Computed values

NbMoMn3P5 [#26], no spin; r2SCAN+rVV10; ΔH_f: -0.6 eV per atom
Mn4O5(OH)3 [#2]; r2SCAN+U; ΔH_f: -1.7 eV per atom
Cu2NiO3 [#2]; r2SCAN+U; ΔH_f: -0.9 eV per atom
MgVO2 [I41/amd]; DFT (r2SCAN); ΔH_f: -2.6 eV per atom
LaBiSbO6 [Cmc21]; r2SCAN+rVV10; ΔH_f: -2.1 eV per atom
Au2SnMoS6 [#1]; r2SCAN+rVV10; ΔH_f: -0.4 eV per atom
Ba2AgSbO5 [#63]; DFT (r2SCAN); ΔH_f: -2.1 eV per atom
HfNb5C4 [#12]; DFT (r2SCAN); ΔH_f: -0.6 eV per atom
Ba5CAs2 [C2/m]; DFT (r2SCAN); ΔH_f: -0.8 eV per atom
cuprous iodide (CuI) [#84]; DFT (r2SCAN); ΔH_f: -0.2 eV per atom; vs experimental value: CuI (F-43m): formation enthalpy -0.3512 eV/atom (powder, 298.15 K, assessed thermochemical data)
Zn3PtO5 [#31]; DFT (r2SCAN); ΔH_f: -1.3 eV per atom
CoPtGa2Te6 [#164]; r2SCAN+rVV10; ΔH_f: -0.3 eV per atom
MgBe4O5 [Cmc21]; r2SCAN+U; ΔH_f: -3.0 eV per atom
CuSc3O5 [#11]; DFT (r2SCAN); ΔH_f: -3.2 eV per atom
YCF7 [#4]; r2SCAN+rVV10; ΔH_f: -3.1 eV per atom
FeAuSi2 [#123]; DFT (r2SCAN); ΔH_f: -0.1 eV per atom
YNbF6 [P21/m]; DFT (r2SCAN); ΔH_f: -3.8 eV per atom
YNiO2 [#12]; r2SCAN+U; ΔH_f: -2.5 eV per atom
Cr2Os2O11 [R-3m]; r2SCAN+U+rVV10; ΔH_f: -1.3 eV per atom
CuNi2PtO5 [#10]; r2SCAN+U; ΔH_f: -0.9 eV per atom
W4Fe2Ge [#139]; DFT (r2SCAN); ΔH_f: 0.0 eV per atom
Zn3Sn3P4 [#119]; r2SCAN+rVV10; ΔH_f: -0.2 eV per atom
Zr6SnSi2 [Immm]; DFT (r2SCAN); ΔH_f: -0.6 eV per atom
PbSi6 [R-3m]; DFT (r2SCAN); ΔH_f: 0.2 eV per atom
BaY3InSi2 [#26]; DFT (r2SCAN); ΔH_f: -0.7 eV per atom
La2PdS5 [#62]; r2SCAN+rVV10; ΔH_f: -1.6 eV per atom
CuZr2O5 [P-1]; DFT (r2SCAN); ΔH_f: -2.9 eV per atom
W3N5 [#63]; DFT (r2SCAN); ΔH_f: -0.4 eV per atom
InRhTiO5 [#2]; DFT (r2SCAN); ΔH_f: -2.1 eV per atom
BaAgCuTiSe4 [I-4]; DFT (r2SCAN); ΔH_f: -1.1 eV per atom
Nb3VSe8 [#160]; r2SCAN+rVV10; ΔH_f: -1.0 eV per atom
AuAl [#63]; DFT (r2SCAN); ΔH_f: -0.4 eV per atom; vs experimental value: AuAl (β): formation enthalpy -77.4 kJ/mol